TlSbGe$_{2}$N$_{4}$ (I$\bar{4}$) | MACE-MPA-0 (machine-learned potential) | V/N: 15 A^3/atom
Pt$_{2}$Si$_{3}$C$_{3}$Sn$_{2}$ (P3m1), (11$\bar{2}$0) plane strained biaxially by -2.4% | rVV10 | V/N: 15 A^3/atom
Ga$_{3}$AlAs$_{2}$P$_{2}$ (Cm) | SevenNet-0 (machine-learned potential) | V/N: 22 A^3/atom
MgZn$_{5}$O$_{6}$ (magnesium zinc oxide) (P3m1), (10$\bar{1}$0) plane strained biaxially by +3% | rigid-ion Morse (force field) | V/N: 12 A^3/atom
Ni$_{3}$GeSi$_{2}$ (P2$_{1}$/m), (001) plane strained biaxially by +1% | DFT (PBEsol) | V/N: 12 A^3/atom
chalcopyrite MgSiN2 (I-42d), +2.25% biaxial strain in the (001) plane | MACE-MPA-0 (machine-learned potential) | V/N: 11 A^3/atom
TiGeO$_{4}$ (Cmmm), (100) plane strained biaxially by +1% | PET-MAD-S 1.6 (machine-learned potential) | V/N: 10 A^3/atom
Cu$_{4}$In$_{3}$AlO$_{8}$ (copper indium aluminum oxide) (C2/m) | MACE-MPA-0+D3(BJ) (machine-learned potential) | V/N: 13 A^3/atom
NaSn$_{2}$ intermetallic (Fmmm) | DFT (PBEsol) | V/N: 27 A^3/atom [measured: NaSn2 (C2/m): volume 28.91 Å³/atom (150 K, diffraction)]
InGa7P5As3 (Cm) | DFT (PBE) | V/N: 23 A^3/atom
Ga$_{3}$NO$_{3}$ (R$\bar{3}$m), under uniaxial strain of +2% in the [11$\bar{2}$0] direction | DFT (PBE) | V/N: 11 A^3/atom
HfSiC$_{2}$ (P6$_{3}$mc) | CHGNet 0.3.0 (machine-learned potential) | V/N: 13 A^3/atom